Calculated properties

## Cs2AgBiCl6 double perovskite [Fm-3m], -2.25% biaxial strain in the (001) plane, other dimensions held
r2SCAN results
theoretical energy band gap: 2.02 eV
observed: unstrained Cs2AgBiCl6 (double perovskite, Fm-3m): band gap = 2.77 eV

## rutile-type zirconia
DD-r2SCANH results
theoretical energy band gap: 5.88 eV
observed: ZrO2 (phase not stated): band gap = 5.6 eV (nominal reported gap)

## ordered Ga₀.₂Al₀.₈As [I-4m2], [110] axis strained uniaxially by +2%
B3PW91 results
theoretical energy band gap: 2.40 eV

## ordered ZrS₀.₅Se₁.₂₅Te₀.₂₅ [P3m1], (0001) plane strained biaxially by -1.5%
LDA results
theoretical energy band gap: 0.00 eV

## K2MnSe2 [Ibam]
HSE06 results
remark: not the ground state
theoretical energy band gap: 2.53 eV

## Ba₂VO₄ [I4/mmm]
HSE06 results
remark: doubtful
theoretical energy band gap: 2.22 eV

## 2H-indium arsenide
HSE06 results
theoretical energy band gap: 0.47 eV
observed: InAs (wurtzite, P63mc): band gap = 0.48 eV (nanostructure, 10 K, polarized photocurrent spectroscopy)

## SnBr₂I₂ [C2/c], under an applied pressure of 1.5 GPa
MS1 results
theoretical energy band gap: 2.24 eV

## HfNbLiCuSn₄ [Pmm2], in the unit cell of HfZrLiCuSn₄
r2SCAN results
theoretical energy band gap: 0.00 eV

## MnWCo₃ [Cc], in the unit cell of TaWCo₃
HSE06 results
theoretical energy band gap: 0.00 eV

## ordered Si₀.₅Ge₀.₅ [Pmma]
r2SCAN0 results
theoretical energy band gap: 1.62 eV
observed: Si0.5Ge0.5 (alloy, amorphous): optical gap = 1.45 eV (film, hydrogenated a-Si,Ge:H, about 50 at.% Ge, glow discharge, Tauc plot)

## Cu₂Al₃ [I4/mmm]
AM05 results
theoretical energy band gap: 0.00 eV

## Cs₂PbCl₂At₂ [I4/mmm]
TASK results
theoretical energy band gap: 3.64 eV

## TiSn [I4/mmm]
vdW-DF-cx results
theoretical energy band gap: 0.00 eV

## HfWMn₄ [P-3m1]
HSE06 results
theoretical energy band gap: 0.00 eV

## Pd₃IrGe₄ [C2/m], in the unit cell of Co₃IrGe₄
HSE06 results
theoretical energy band gap: 0.00 eV